DFT results

full-Heusler LiIrGa2, (001)-plane biaxial strain: -3% by SevenNet-0 (machine-learned potential) → volume 14 Å³ per atom [experiment: unstrained LiIrGa2 (Fm-3m): volume = 13.53 Å³/atom (diffraction)]
ordered Hf0.75Zr0.25O2 [I-42m, No. 121] by SevenNet-l3i5 (machine-learned potential) → volume 11 Å³ per atom
Pt3Zn7 [Im-3m, No. 229] by PET-OMAD-S (machine-learned potential) → volume 17 Å³ per atom
SnSiO4 [Cmmm], -0.75% biaxial strain in the (001) plane by SevenNet-0+D3(BJ) (machine-learned potential) → volume 10 Å³ per atom
ordered Mg0.2Zn0.8O [P3m1, No. 156] by rigid-ion Morse (force field) → volume 12 Å³ per atom
MgHfHg6 [P-6m2, No. 187], uniaxial [0001] strain of -1.5% by PET-MAD-S 1.6 (machine-learned potential) → volume 22 Å³ per atom
rock-salt BaSe, (001)-plane biaxial strain: +1.6% by rev-vdW-DF2 → volume 37 Å³ per atom [experiment: unstrained BaSe (Fm-3m): volume = 35.94 Å³/atom (diffraction)]
In2O3 [P3_121, No. 152], (11-20)-plane biaxial strain: +0.5% by MACE-MPA-0 (machine-learned potential) → volume 13 Å³ per atom [experiment: unstrained In2O3 (R-3c): volume = 12.61 Å³/atom (diffraction)]
ordered Cd0.75Zn0.25S0.75Se0.25 [Ima2, No. 46] by Stillinger-Weber (force field) → volume 24 Å³ per atom
SnPbZrTiO6 [Imm2, No. 44], (001)-plane biaxial strain: +1.2% by PET-OMAD-S (machine-learned potential) → volume 13 Å³ per atom
ordered ZnZr0.5Ti0.5O3 [C2/m, No. 12], (001)-plane biaxial strain: -1% by PET-OMat-S (machine-learned potential) → volume 13 Å³ per atom
SrPd2AsP [I4mm, No. 107] by r2SCAN meta-GGA → volume 19 Å³ per atom
wurtzite SnC, (0001)-plane biaxial strain: +1.5% by DFT (PBEsol) → volume 16 Å³ per atom
LaAgO2 [P-6m2, No. 187], (0001)-plane biaxial strain: -3% by PET-OMat-S (machine-learned potential) → volume 18 Å³ per atom
WSe3 [Pm-3m, No. 221] by DFT (PBE) → volume 30 Å³ per atom
W2MoNbSe8 [P3m1, No. 156], 4 GPa by DFT-LDA → volume 19 Å³ per atom
ordered SnSSe0.5Te0.5 [P3m1, No. 156] by rVV10 → volume 27 Å³ per atom
rutile SnO2 by DFT (PBE) → volume 13 Å³ per atom [experiment: volume = 11.92 Å³/atom (diffraction)]
Sr2TiSnO6 [P4/m, No. 83] by PET-OMat-S (machine-learned potential) → volume 13 Å³ per atom
ordered Hg0.5Zn0.5Te [R3m, No. 160], (0001)-plane biaxial strain: +1.2% by Stillinger-Weber (force field) → volume 31 Å³ per atom
ordered Si0.5Ge0.5 [Imm2, No. 44], (010)-plane biaxial strain: +1% by GFN1-xTB (tight binding) → volume 23 Å³ per atom
AgScGe2O6 [R-3] by DFT (PBEsol) → volume 13 Å³ per atom
Sb [Fm-3m] by DFT (PBE) → volume 27 Å³ per atom [experiment: volume = 24.49 Å³/atom (diffraction)]
Sr2GaSbO6 [Fm-3m] by DFT (PBE) → volume 13 Å³ per atom